With vdW-DF2, we obtain for rock-salt SnP (Fm-3m) (-1.5% strain applied along the [001] axis) (remark: without LO-TO splitting) a highest Γ-point phonon frequency of 73 cm⁻¹.

Calculations on TaNbMoSi6 (P2) with GGA-PBEsol yield a unit-cell parameter a of 4.699 Å, a length of lattice vector b of 6.533 Å, a c of 4.733 Å, a ρ of 7.086 g/cm³ and an avg. NN distance r_NN of 2.550 Å.

Calculations on orthorhombic SbNbO4 (Pnna) with r²SCAN yield a softest optical mode frequency at q = 0 (negative if unstable) of -39.51 cm⁻¹, a one-third of the trace of the high-frequency dielectric tensor of 5.518 and a long-wavelength index of refraction (isotropic average) of 2.349. When SbNbO4 (stibiocolumbite, Pna21) is measured, the refractive index is 2.419 (single crystal, at 589 nm, middle principal value).

Calculations on Mn2FePtNi12 (Pmmm) with MACE-MPA-0 (machine-learned potential) (remark: without LO-TO splitting) yield a highest Γ-point phonon frequency of 251 cm⁻¹.

With DFT-LDA, we obtain for tetragonal Fe5Co4Pd (P4/mmm) (+0.5% isotropic strain within the (001) plane) a DOS within ~0.2 eV of E_F of 0.812 states/eV per atom, a spin polarisation of the electronic states near the Fermi level of -65.30 % and a largest atomic spin magnetic moment of 2.795 μ_B.

Calculations on trigonal Na6S5O (P31m) (+2.4% isotropic strain within the (0001) plane) with PET-OMAD-S (machine-learned potential) yield a mean atomic volume of 21.6 A^3/atom.

Calculations on hexagonal Co7Si4 (P-6m2) (moments aligned ferromagnetically) with GGA-PBE yield a heat of formation of -0.36 eV per atom.

Calculations on rock-salt NaBr (Fm-3m) (at 6 GPa) with GW (G0W0@LDA) yield a calculated band gap of 7.16 eV. Experiment gives NaBr (Fm-3m) at ambient pressure a band gap of 7.7 eV (single crystal).

With GGA-PBE, we obtain for a two-dimensional crystal of ZnCdCl4 a calculated minimum direct band gap of 4.204 eV.

With DFT-LDA, we obtain for theta-Al2O3 (-4.5% biaxial (001) strain at constant perpendicular cell length) a strain energy E_s of 52.63 meV per atom and an average in-plane stress (tensile positive) of -21.19 GPa.

With GGA-PBEsol, we obtain for cubic NbCo3 (Pm-3m) (same cell size and shape as NbRu3) an avg. NN distance r_NN of 2.723 Å and an average of the 12 shortest interatomic distances from the Co site of 2.723 Å.

Calculations on orthorhombic AlBN2 (Imm2) (+1.6% strain applied along the [010] axis) with r²SCAN+D3(BJ) yield a unit-cell parameter a of 2.667 Å, a length of lattice vector b of 25.55 Å, a c of 4.537 Å, a ρ of 2.828 g/cm³, an avg. NN distance r_NN of 1.622 Å and a distance from nitrogen to the closest atom in its first coordination shell of 1.472 Å.

Calculations on trigonal Zn2SeTe (P3m1) with PET-MAD-S 1.6 (machine-learned potential) yield a heat of formation of -0.70 eV per atom.

With PET-OMAD-S (machine-learned potential), we obtain for In8P7As (Cm) (remark: without LO-TO splitting) a highest Γ-point phonon frequency of 435 cm⁻¹.

With r²SCAN, we obtain for hexagonal KSrCO3F (P-6m2) (+4.5% strain applied along the [0001] axis) (remark: without LO-TO splitting) a highest Γ-point phonon frequency of 1443 cm⁻¹.

Calculations on Ba2ZrTiO6 (Amm2) (+3% biaxial strain in the (001) plane, other dimensions held) with GGA-PBEsol yield a harmonic mean of the directional hole effective masses of 1.315 mₑ and an average in-plane stress (tensile positive) of 9.287 GPa.

Calculations on scheelite-type CaWO4 (external pressure of 6 GPa) with PET-MAD-S 1.6 (machine-learned potential) yield a mean atomic volume of 12.3 A^3/atom. When CaWO4 (I41/a) at ambient pressure is measured, the volume is 13.02 Å³/atom (298 K, diffraction).

Calculations on monoclinic GeSi2O6 (C2) (+0.5% isotropic strain within the (001) plane) with r²SCAN yield an electron band mass of 0.52 mₑ.

Calculations on tetragonal GeSiO4 (I41md) (+1.5% strain applied along the [001] axis) with GGA-PBEsol yield a calculated minimum direct band gap of 2.843 eV.

Calculations on monoclinic Sc2InAlN4 (Cm) (external pressure of 5 GPa) with RPBE yield an electron band mass of 0.53 mₑ.

Calculations on SiGe (P3m1) (+1% uniaxial strain along [0001]) with Tersoff (force field) yield a strain energy E_s of 1.050 meV per atom and a uniaxial stress σ (positive in tension) of 1.585 GPa.

Calculations on monoclinic PtPdGeSi (P21/m) with PET-OMat-S (machine-learned potential) (remark: without LO-TO splitting) yield a highest Γ-point phonon frequency of 352 cm⁻¹.

Calculations on hexagonal Ni2Sn (P63/mmc) with PET-OMat-S (machine-learned potential) yield a softest optical mode frequency at q = 0 (negative if unstable) of 33.73 cm⁻¹.

With GGA-PBEsol, we obtain for hexagonal LaCl3 (-0.8% isotropic strain within the (0001) plane) a softest optical mode frequency at q = 0 (negative if unstable) of 83.38 cm⁻¹, a one-third of the trace of the high-frequency dielectric tensor of 3.954, a long-wavelength index of refraction (isotropic average) of 1.989 and a birefringence (n_e − n_o) of 0.088. As measured, unstrained LaCl3 (hexagonal, P63/m) has an electronic permittivity of 3.71 (single crystal, in the basal plane, IR reststrahlen reflection fit) and a refractive index of 1.9.